DFT results

compound  space group  case  method  result  lab value
Ta2CAs  P63/mmc  -  PBEsol, at 300 K with vibrations  PBEsol volume at 300 K including vibrational effects 14.04 Å³/atom  -
tetragonal V2O5 (vanadium oxide)  P4/nmm, #129  -  r2SCAN+U  computed smallest direct band-gap energy E_g,dir 1.30 eV  V2O5 (Pmmn): smallest direct gap 2.3 eV (powder, diffuse reflectance)
2H-NbS2  -  -  r2SCAN+rVV10  V/N 19.6 Å³/atom  -
orthorhombic Ca2Fe2O5 (calcium iron oxide)  Pbam, #55  -  r2SCAN+U  largest atom-resolved magnetic moment 3.73 Bohr magnetons; volume magnetization μ_0M 0.00 T; energy of the lowest non-ferromagnetic order relative to the ferromagnetic state -291 meV per magnetic atom  Ca2Fe2O5 (Pnma): ordered moment 4.5 μB (for Fe, 4.2 K)
monoclinic Li2Mn2Hg13O3 (lithium manganese mercury oxide)  C2/m, #12  -  DFT-r2SCAN  net magnetic moment μ 0.00 μB per atom  -
tetragonal BaCrCl4 (barium chromium chloride)  I4/mcm, #140  double counting: following, kelvin: 600  PBEsol+DMFT at 600 K, paramagnetic  computed energy gap of the paramagnetic state from dynamical mean-field theory 2.5 eV; largest dynamically screened local magnetic moment along a single axis in the paramagnetic phase (DMFT) 4.0 Bohr magnetons; maximum DMFT instantaneous local moment √⟨m_z²⟩ 4.03 Bohr magnetons  -
BaHgTe2  C2/m  -  r2SCAN+rVV10  enthalpy of formation -1.01 eV per atom  -
tetragonal Na4MgMn3As4 (sodium magnesium manganese arsenide)  P-42m, #111  -  DFT-PBE  V/N 20.9 Å³/atom  -
tetragonal Sr2CoRh3Si4 (strontium cobalt rhodium silicide)  P-4m2, #115  -  DFT-r2SCAN  net magnetic moment μ 0.00 μB per atom  -
hexagonal BCLi  P6_3/mmc, #194  -  rev-vdW-DF2  enthalpy of formation -0.43 eV per atom  -
orthorhombic Pb5Ti2O9 (lead titanium oxide)  Imm2, #44  -  r2SCAN+rVV10  V/N 16.3 Å³/atom  -
tetragonal antiperovskite ClHLi2O  -  -  r2SCAN+D4  net magnetic moment μ 0.00 μB per atom  -
K2NiSe2  Immm  -  DFT-r2SCAN  high-frequency dielectric constant ε_∞ (r2SCAN) 5.73  -
tetragonal Lu2CuBeO5 (lutetium copper beryllium oxide)  P4/nmm, #129  -  DFT-PBE  largest atom-resolved magnetic moment 0.52 Bohr magnetons; volume magnetization μ_0M 0.00 T; energy of the lowest non-ferromagnetic order relative to the ferromagnetic state -17 meV per magnetic atom  -
rhombohedral AsBa2Br  R-3m, #166  -  DFT-HSE06  computed energy gap 1.78 eV  -
hexagonal NaMnCl3 (sodium manganese chloride)  P-6c2, #188  -  r2SCAN+U  enthalpy of formation -1.76 eV per atom  NaMnCl3 (R-3): formation enthalpy -214.5 kcal/mol, or -1.86 eV/atom (298 K, solution calorimetry)